Calculated properties

When BePb2SnTe4 in P2/m is calculated with DFT-HSE06 (remark: doubtful: it includes the strain energy of another functional's geometry), the formation energy is -0.19 eV per atom.
We ran DFT (LDA) on cubic LiTaRuPb in F-43m and found that its volume is 15.6 Å³ per atom.
When trigonal B2Al4P5As in P3m1 (+1.5% biaxial strain parallel to (0001), zero out-of-plane strain) is calculated with DFT-r2SCAN, the lowest optical phonon at the zone centre (negative if imaginary) is 63.63 cm⁻¹.
We ran PET-OMat-S (machine-learned potential) on orthorhombic CaMgNb2B8 in Immm and found that its lowest optical phonon at the zone centre (negative if imaginary) is 182.4 cm⁻¹.
When monoclinic PTaO4 in Cm is calculated with DFT-r2SCAN, the hole mass (harmonic mean over directions) is 1.796 m_e.
We ran SOGGA11-X on triclinic calcium pyrovanadate in P-1 and found that its theoretical band gap is 6.81 eV. When it is measured, the band gap is 2.67 eV (powder, UV-visible absorption edge).
We ran TASK on tetragonal AuGaS2 in I-42d and found that its mean electron effective mass is 0.14 electron masses.
We ran DFT-r2SCAN on orthorhombic WZr2TiN4 in Pmm2 and found that its electron-phonon coupling constant λ is 0.602 and its electrons' mean free path at 300 K is 3.436 nm.
We ran DFT-r2SCAN on rutile tin dioxide (ε_[110] = +1.6%, uniaxial) and found that its volume is 12.2 Å³ per atom. Experiment gives unstrained SnO2 (P42/mnm) a volume of 11.91 Å³/atom (diffraction).
We ran r2SCAN+rVV10 on monoclinic lead oxalate in C2/c and found that its density is 5.425 g/cm³, its mean distance to the nearest neighbour is 1.422 Å, its lattice constant a is 10.45 Å, its lattice constant b is 5.319 Å, its lattice constant c is 7.739 Å and its β of the conventional cell is 122.8 °.
When orthorhombic MgRuO4 in Pnc2 is calculated with DFT-r2SCAN (remark: without LO-TO splitting), the highest zone-center phonon frequency is 720 cm⁻¹.
We ran optB86b-vdW on tetragonal Ru4Ni2Al3Ga3 in I4/mmm (remark: doubtful: it includes the strain energy of another functional's geometry) and found that its energy of mixing from Ru2NiAl3 and Ru2NiGa3 in the P4/mmm structure is 1.003 meV/atom.
We ran DFT-PBEsol on tetragonal Ba2InO4 in I4/mmm and found that its bulk modulus is 94 GPa.
We ran DFT-r2SCAN on orthorhombic BaMgAl2Si in Imm2 and found that its formation energy is -0.30 eV per atom.
We ran DFT-r2SCAN on trigonal MgAg2Te2 in P-3m1 and found that its density is 6.523 g/cm³, its mean distance to the nearest neighbour is 2.879 Å, its lattice constant a is 4.407 Å, its lattice constant c is 7.495 Å and its mean distance from the Mg site to its 6 nearest neighbours is 3.001 Å.
We ran DFT-PBEsol on La2CN2O2 in P-3m1 and found that its volume is 16.2 Å³ per atom.
When monoclinic Ba2Ag5SbSe5S in Cm is calculated with r2SCAN+rVV10, the hole mass (harmonic mean over directions) is 0.875 m_e.
When GaAsO4 in C2221 is calculated with HSE06+BSE, the binding energy of the lowest direct exciton is 0.995 eV and the refractive index at 589 nm with excitons is 1.772.
We ran DFT-PBEsol on trigonal BaPbWO6 in P312 and found that its shear modulus (Hill average) is 26.96 GPa, its Young's modulus (Hill average) is 72.46 GPa, its elastic constant C11 is 164.8 GPa, its elastic constant C12 is 102.4 GPa and its elastic constant C13 is 44.36 GPa.
When InAl2P2Bi in I-4m2 is calculated with DFT-PBEsol, the elastic constant C13 is 47.61 GPa, the elastic constant C33 is 91.92 GPa, the elastic constant C44 is 40.25 GPa, the Poisson's ratio (Hill average) is 0.281, the longitudinal speed of sound in a polycrystal is 4.703 km/s and the transverse speed of sound in a polycrystal is 2.596 km/s.
We ran DFT-HSE06 on tetragonal Hf2Ir2BiSb in P-4m2 and found that its lowest optical phonon at the zone centre (negative if imaginary) is 97.56 cm⁻¹.
We ran DFT-HSE06 on rhombohedral Al2B4N5As in R3 and found that its theoretical band gap is 4.37 eV.
We ran SevenNet-0 (machine-learned potential) on tetragonal Ba2MgS2BrCl in I4mm and found that its formation energy is -2.05 eV per atom.
When hexagonal NaBaP in P-62m is calculated with PET-OMAD-S (machine-learned potential), the elastic constant C44 is 25.14 GPa, the Poisson's ratio (Hill average) is 0.274, the longitudinal speed of sound in a polycrystal is 3.949 km/s, the transverse speed of sound in a polycrystal is 2.205 km/s and the elastic Debye temperature is 241.6 K.
We ran DFT-HSE06 on Ba3In2As3P in C2 (at 3 GPa) and found that its theoretical band gap is 1.55 eV.
We ran PET-MAD-S 1.6 (machine-learned potential) on tetragonal Na2CdGeSe4 in I-4 and found that its volume is 28.6 Å³ per atom.
We ran rev-vdW-DF2 on rock-salt PbSe in Fm-3m (+1% biaxial strain in the (110) plane, other dimensions held) and found that its energy relative to the unstrained cell is 1.969 meV/atom and its mean in-plane stress, positive in tension is 1.122 GPa.
When monoclinic Y2ScAlO6 in C2/m is calculated with DFT-PBEsol (remark: doubtful: the cell and its end members may not have kept one structure), the energy of mixing from YScO3 and YAlO3 in the Imma structure is 13.89 meV/atom.
We ran r2SCANh on tetragonal CaCu2SiSe4 in I-42m and found that its theoretical smallest direct gap is 2.416 eV.
When monoclinic K5AuBr4 in C2/m is calculated with PET-OMAD-S (machine-learned potential), the shear modulus (Hill average) is 7.51 GPa, the Young's modulus (Hill average) is 19.30 GPa, the Poisson's ratio (Hill average) is 0.284, the longitudinal speed of sound in a polycrystal is 2.734 km/s, the transverse speed of sound in a polycrystal is 1.500 km/s and the elastic Debye temperature is 151.6 K.
We ran TM on cubic TiNbMoCu in F-43m (under biaxial strain of -1% in the (001) plane) and found that its volume is 15.3 Å³ per atom.
We ran DFT-HSE06 on monoclinic Ba2SrZnS4 in P2/m (remark: doubtful: it includes the strain energy of another functional's geometry) and found that its formation energy is -1.72 eV per atom.